DFT results

PBEsol run on nickel monoboride (NiB) [I41/amd] finished: ΔEf = -0.3 eV/atom [experiment: NiB (Cmcm): formation enthalpy = -46 kJ/mol (quoted from thermochemical reference data)]
HSE06 run on Fe2Ga2Ge [C2/m] (remark: not the ground state) finished: near-Fermi-level density of states (DOS, window half-width ≈ 0.4 eV) = 0.322 states/eV per atom, DOS spin polarization near EF = -5.26 %, largest atomic spin magnetic moment = 2.877 μB
PET-OMat-S (machine-learned potential) run on Ga2AlBN4 [P-42m] finished: ΔEf = -0.7 eV/atom
r²SCAN run on HfTaCS [P-6m2] finished: phonon resistivity ρph perpendicular to c at T = 300 K = 25.90 μΩ cm, phonon-limited resistivity along the c axis at 300 K = 68.48 μΩ cm, EPC constant λ = 0.690, electronic mean free path at T = 300 K = 4.196 nm